{"compound": "Cd₂MnS₃", "space_group": "P6₃mc", "method": "r2SCAN+rVV10", "remark": "not the ground state", "hole mass (harmonic mean over directions) [m_e]": 0.579, "largest spin moment on one atom [μB]": 4.419}
{"compound": "Mn₃AuN", "space_group": "P-4m2", "method": "GGA-PBEsol", "density of states within about 0.4 eV of the Fermi level [states/eV per atom]": 0.897, "shear modulus (Hill average) [GPa]": 82.64, "Young's modulus (Hill average) [GPa]": 207.4, "elastic constant C11 [GPa]": 263.9, "elastic constant C12 [GPa]": 88.72, "elastic constant C13 [GPa]": 75.32}
{"compound": "Sc₂AgGa", "space_group": "Fm-3m", "method": "GGA-PBEsol", "formation energy [eV/atom]": -0.50}
{"compound": "HgGa₄As₄Se", "space_group": "R3m", "method": "DFT-LDA", "remark": "doubtful: it includes the strain energy of another functional's geometry", "formation energy [eV/atom]": -0.29}
{"compound": "CaAgZnSi₂", "space_group": "I-4m2", "system": "+1.5% biaxial strain parallel to (001)", "method": "r²SCAN", "lowest optical phonon at the zone centre (negative if imaginary) [cm⁻¹]": 79.55}
{"compound": "scheelite-type LuVO₄", "experiment": "LuVO4 (I41/amd): volume 12.80 Å³/atom (298 K, diffraction)", "method": "SevenNet-0+D3(BJ) (machine-learned potential)", "volume [Å³/atom]": 11.4}
{"compound": "Zr₃S₂", "space_group": "I4/mmm", "method": "rVV10", "calculated band gap [eV]": 0.00}
{"compound": "BeCd₄Te₅", "space_group": "I-4", "method": "HSE", "hole mass (harmonic mean over directions) [m_e]": 0.251}
{"compound": "Ba₂SrSc", "space_group": "F-43m", "method": "r²SCAN", "density [g/cm³]": 3.572, "mean distance to the nearest neighbour [Å]": 3.947, "lattice constant a [Å]": 9.115, "mean distance from the Sc site to its 8 nearest neighbours [Å]": 3.947}
{"compound": "TiNb₂Mo₃", "space_group": "Cmmm", "method": "PET-OMat-S (machine-learned potential)", "volume [Å³/atom]": 16.6}
{"compound": "ordered Cd₀.₅Zn₀.₅Te", "space_group": "R3m", "system": "[1-100], [0001] shear strain component = +4.5%", "method": "bond-order (force field)", "energy relative to the unstrained cell [meV/atom]": 3.986, "shear stress [GPa]": 0.911}
{"compound": "Sc₂TiZnC", "space_group": "P4/mmm", "method": "r²SCAN", "remark": "without LO-TO splitting", "highest zone-center phonon frequency [cm-1]": 550}
{"compound": "CaMgBiH", "space_group": "P4/nmm", "method": "DFT-LDA", "lowest optical phonon at the zone centre (negative if imaginary) [cm⁻¹]": 65.51}
{"compound": "CoPd5", "space_group": "P-62m", "system": "+0.75% biaxial strain in the (10-10) plane", "method": "DFT-LDA", "density of states within about 0.2 eV of the Fermi level [states/eV per atom]": 1.475, "spin polarisation near the Fermi level [%]": -67.32, "largest spin moment on one atom [μB]": 2.105}
{"compound": "Sn₃Mg₃Se₅Te", "space_group": "P3m1", "method": "HSE", "volume [Å³/atom]": 32.8}
{"compound": "antiperovskite Mn₃PtN", "space_group": "Pm-3m", "system": "at the lattice parameters of Mn₃CuN", "method": "MACE-MPA-0 (machine-learned potential)", "remark": "without LO-TO splitting", "highest zone-center phonon frequency [cm-1]": 636}
{"compound": "YGe₂NbO₈", "space_group": "I-4", "method": "CAM-B3LYP", "remark": "without LO-TO splitting", "highest zone-center phonon frequency [cm-1]": 823}
{"compound": "ordered Ba₀.₂₅Sr₀.₂₅Ca₀.₅NiSi", "space_group": "I4mm", "method": "PET-OMat-S (machine-learned potential)", "shear modulus (Hill average) [GPa]": 26.65, "Young's modulus (Hill average) [GPa]": 63.70, "highest zone-centre vibration of the computed cell [cm⁻¹]": 343.1, "energy of mixing from BaCaNi2Si2 and SrCaNi2Si2 in the P4mm structure [meV/atom]": 1.472, "Poisson's ratio (Hill average)": 0.195, "longitudinal speed of sound in a polycrystal [km/s]": 4.153}
{"compound": "Mg₃ZrAu₄", "space_group": "Im-3m", "method": "GGA-PBEsol", "volume [Å³/atom]": 18.0}
{"compound": "Sc2RuCo", "space_group": "Fm-3m", "method": "RPA@r2SCAN", "formation energy [eV/atom]": -0.42}
{"compound": "CaAl₂Te₄", "space_group": "P4/nbm", "system": "+1% equibiaxial strain in (001), other strain components zero", "method": "GGA-PBEsol", "remark": "doubtful", "static dielectric constant": 14.2}
{"compound": "WCu₄", "space_group": "I4/mmm", "method": "MACE-MPA-0 (machine-learned potential)", "volume [Å³/atom]": 12.8}
{"compound": "Pb₃CdSe₂Te₂", "space_group": "R-3m", "method": "r²SCAN", "hole mass (harmonic mean over directions) [m_e]": 0.331}
{"compound": "cubic perovskite CsHgF3", "space_group": "Pm-3m", "system": "-1.2% biaxial strain in the (111) plane", "method": "GGA-PBEsol", "lowest optical phonon at the zone centre (negative if imaginary) [cm⁻¹]": 53.18}